Calculated properties

HfTiS4 in Imma
functional: LDA
volume: 19.6 Å³/atom

Al2B3N5 in I-4m2, at 5 GPa
functional: rMS-RPBEl
volume: 7.6 Å³/atom

Ni5Sb in Cmmm
functional: HISS
volume: 11.6 Å³/atom

TiPd2Cd in P4/mmm
functional: r²SCAN+D3(BJ)-ATM
volume: 16.3 Å³/atom

TiWTaC3 in P3m1
functional: SevenNet-l3i5 (machine-learned potential)
volume: 10.7 Å³/atom

VWCN in P3m1, +1.6% axial strain in the [11-20] direction
functional: r2SCAN
volume: 9.7 Å³/atom

Hf6PtAl2 in P-62m, under 8 GPa pressure
functional: OFR2
volume: 18.7 Å³/atom

MgYAuGa in F-43m, +2% axial strain in the [110] direction
functional: PBEsol
volume: 20.0 Å³/atom

A15 Cr3Si, (110) plane strained biaxially by -1.2%
functional: HSE06
volume: 10.8 Å³/atom
lab value: unstrained Cr3Si (Pm-3n): volume = 11.81 Å³/atom (diffraction)

CrB-type ScSi, -2% axial strain in the [010] direction
functional: HISS
volume: 17.6 Å³/atom

In2GaTe3 in P-3m1, -1% biaxial strain in the (0001) plane
functional: PET-MAD-S 1.6 (machine-learned potential)
volume: 28.3 Å³/atom

Fe2Co in P-3m1
functional: PET-OMat-S (machine-learned potential)
volume: 11.5 Å³/atom

Ga3Al3TeSe2S3 in P31m, -2% biaxial strain in the (0001) plane
functional: HSE06+D3(BJ)
volume: 22.6 Å³/atom

InGa2AlP4 in C2/m
functional: LDA
volume: 17.2 Å³/atom

epsilon1-Cu3Ge, -1.5% axial strain in the [001] direction
functional: vdW-DF3-opt1
volume: 12.3 Å³/atom

LiSb3O4Cl2 in Amm2, (100) plane strained biaxially by +3%
functional: PBE0
volume: 17.4 Å³/atom